r2SCAN run on Cu₂CoCrO₄ (P3̄m1), spins parallel (remark: doubtful: the k-points may have missed a band edge, or a crossing of bands) finished: calculated E_gap = 1.09 eV
PBEsol run on RbFeGaF6 (P312), +2.4% shear strain between [0001] and [1-100] finished: maximum local spin moment = 3.520 Bohr magnetons, shear stress = 0.288 GPa
HSE06 run on CdZn2Se3 (P3m1) finished: calculated minimum direct band gap = 1.580 eV
PET-OMat-S (machine-learned potential) run on Pt7Sb (Fm-3m) finished: formation enthalpy = -0.12 eV/atom
PBEsol run on VMnIrNi (Pmmm) (remark: doubtful) finished: net magnetic moment μ = 0.32 μB per atom
PET-MAD-S 1.6 (machine-learned potential) run on Mg2Zn3S2Te3 (R3m), -2% uniaxial strain along [1-100] finished: E_strained − E_unstrained = 1.845 meV atom⁻¹, uniaxial stress (tension positive) = -1.150 GPa
r2SCAN+D3(BJ) run on BiOF (P3m1) finished: cell volume per atom = 16.5 Å^3/atom [expt.: BiOF (P4/nmm): volume = 14.57 Å³/atom (diffraction)]
MACE-MPA-0 (machine-learned potential) run on Sc2TaNbO8 (Pnc2), at 8 GPa finished: cell volume per atom = 11.4 Å^3/atom
r2SCAN run on In3GaNAs3 (R3m), at 8 GPa finished: relative volume change = -9.713 %
PBEsol run on Ga₄PBi₃ (P4̄3m), on the lattice of Ga4AsBi3 finished: D(E) averaged from about 0.2 eV below to about 0.2 eV above EF = 0.096 states/eV per atom
r2SCAN+rVV10 run on SrPbZn₂O₂S₂ (P3m1), +1.2% uniaxial strain along [11-20] finished: calculated E_gap = 2.66 eV
PBEsol+D3(BJ) run on ZnSiPBi (Cc) finished: me* = 0.36 m₀
HISS+SOC run on LuNi₄Ga₂Al (R3̄m), +1% biaxial strain in the (10-10) plane, other dimensions held finished: D(E) averaged from about 0.2 eV below to about 0.2 eV above EF = 0.338 states/eV per atom
MACE-MPA-0 (machine-learned potential) run on HfInS₂ (R3̄m) finished: GH = 13.88 GPa, Young's modulus E in the Hill approximation = 34.16 GPa, c11 = 92.11 GPa, c12 = 30.40 GPa, c13 = -4.64 GPa, c33 = 22.55 GPa
r2SCAN run on Ta₆NbWC₄N₄ (Fmm2), +2% uniaxial strain along [010] finished: cell volume per atom = 11.1 Å^3/atom
MVS run on Ge4RuP4 (P1), -1.5% uniaxial strain along [100] (remark: doubtful) finished: me* = 0.27 m₀